Calculated properties

Fe<sub>2</sub>YSrO<sub>5</sub> (P4/mmm) by HSE06 → average volume per atom 12.4 Å³ per atom
wadsleyite (Mg<sub>2</sub>SiO<sub>4</sub>), at 10 gigapascals by r2SCANh → onset of the high-absorption region (α ≥ 10/μm) 8.409 eV, R at 589 nm 5.806 %, n at 589 nm 1.635, optical extinction coefficient at a wavelength of 589 nm 0.000, n at 193 nm 1.775, optical extinction coefficient at a wavelength of 193 nm 0.000 [measured: Mg2SiO4 (β, Imma) at ambient pressure: refractive index = 1.702 (polycrystal, at 589 nm, mean index, very fine-grained pseudo-isotropic sample)]
Ga<sub>4</sub>InP<sub>2</sub>As<sub>3</sub> (Imm2), using the InGa<sub>4</sub>P<sub>2</sub>Sb<sub>3</sub> cell parameters by PBEsol → computed energy band gap 0.00 eV
Cr<sub>7</sub>V (I4/mmm), at 4 gigapascals by r2SCAN+rVV10 → average volume per atom 11.3 Å³ per atom
Sn6S2SeTe3 (Pmmm) by PET-OMAD-S (machine-learned potential) → formation energy per atom -0.31 eV per atom
NbCrBa<sub>2</sub>O<sub>6</sub> (Fm-3m), +1.6% uniaxial deformation along [111] by PET-OMat-S (machine-learned potential) (remark: not the ground state) → ΔE vs. the undeformed cell 2.575 meV atom⁻¹, uniaxial stress (+ tensile, − compressive) 3.754 GPa
In2Al4P3Sb3 (P-4m2) by r²SCAN → ρ 4.175 g/cc, average nearest-neighbor distance 2.513 Å, unit cell dimension a 4.201 Å, unit cell dimension c 17.93 Å, average In-site bond length (4 nearest neighbors) 2.671 Å
GeSbF<sub>5</sub> (P1) by HSEsol → computed energy band gap 5.48 eV
InAlPSb (P21/m), -2% biaxial strain in the (001) plane by r²SCAN → DOS within ~0.2 eV of E<sub>F</sub> 0.282 states/eV per atom, average in-plane normal stress (+ tensile, − compressive) -2.320 GPa
2H-ZnS, biaxial ε<sub>∥</sub> = +3%, (11-20) plane by PBEsol → directional harmonic mean hole mass ⟨1/m<sub>h</sub>*⟩⁻¹ 0.418 m_e, ΔE vs. the undeformed cell 14.17 meV atom⁻¹, average in-plane normal stress (+ tensile, − compressive) 4.139 GPa [measured: unstrained ZnS (P63mc): hole mass = 0.49 m_e (in the basal plane, top)]
Sr<sub>4</sub>Si<sub>3</sub>O<sub>10</sub> (I4/mmm) by TPSS (remark: doubtful: it includes the strain energy of another functional's geometry) → formation energy per atom -2.88 eV per atom
InKCs<sub>2</sub>H<sub>4</sub> (Cm) by r²SCAN → ρ 3.306 g/cc, average nearest-neighbor distance 2.420 Å, unit cell dimension a 8.926 Å, cell length b 8.478 Å, unit cell dimension c 5.626 Å, ∠(a, c) of the conventional cell 90.48 deg
C<sub>14</sub>H<sub>24</sub>N<sub>2</sub>NiO<sub>15</sub>P<sub>4</sub> (C2/c), at 1.5 gigapascals by r²SCAN → maximum atom-resolved spin moment 1.681 μ_B
AuAgBa<sub>2</sub>Te<sub>2</sub>F<sub>2</sub> (P-4m2) by LDA → m<sub>e</sub>* 0.21 m_e
LaFeO3 (R-3c) by AM05 → magnetic moment 0.60 Bohr magnetons per atom [measured: LaFeO3 (orthorhombic perovskite, Pnma): saturation moment per atom = 0.0088 μB (single crystal, in a saturating field, weak ferromagnetic moment of canted antiferromagnet, bulk)]
ZnPbSe<sub>2</sub> (P4/mmm) by PBEsol → DOS within ~0.2 eV of E<sub>F</sub> 0.223 states/eV per atom, average band velocity magnitude at E<sub>F</sub> 7.346 10⁵ m/s
NiMnSeS (Pmm2), +2% uniaxial deformation along [010] by rSCAN → computed energy band gap 0.00 eV
AlTi<sub>2</sub>N MAX phase by r2SCAN+rVV10 → computed energy band gap 0.00 eV [measured: band gap = 0 eV (MAX phase, a metal, no gap)]
Fe<sub>3</sub>B (Pnma), +1% uniaxial deformation along [001] by PBEsol+DMFT → largest screened d-shell local moment in the paramagnetic phase 1.253 μ_B, maximum short-time (τ = 0) d-shell moment 2.106 μ_B, quasi-particle mass in units of the bare band mass 2.371
ZnCaAs (C2/m) by PBEsol (remark: doubtful) → average ε<sub>∞</sub> 13.08, static refractive index n(0) averaged over directions 3.617
Pt3Ag7 (C2/m), +0.75% biaxial strain in the (001) plane by EAM (force field) → ΔE vs. the undeformed cell 1.051 meV atom⁻¹, average in-plane normal stress (+ tensile, − compressive) 1.409 GPa
Zn<sub>2</sub>Ni<sub>9</sub>Fe (P4/mmm), at 5 gigapascals by r²SCAN → computed energy band gap 0.00 eV
CuNiPdY<sub>3</sub>Si<sub>3</sub> (P-6), biaxial ε<sub>∥</sub> = -1.2%, (0001) plane by CHGNet 0.3.0 (machine-learned potential) → ΔE vs. the undeformed cell 1.619 meV atom⁻¹, average in-plane normal stress (+ tensile, − compressive) -1.244 GPa
In<sub>6</sub>GaAlN<sub>6</sub>Sb<sub>2</sub> (Cm) by r²SCAN → formation energy per atom -0.02 eV per atom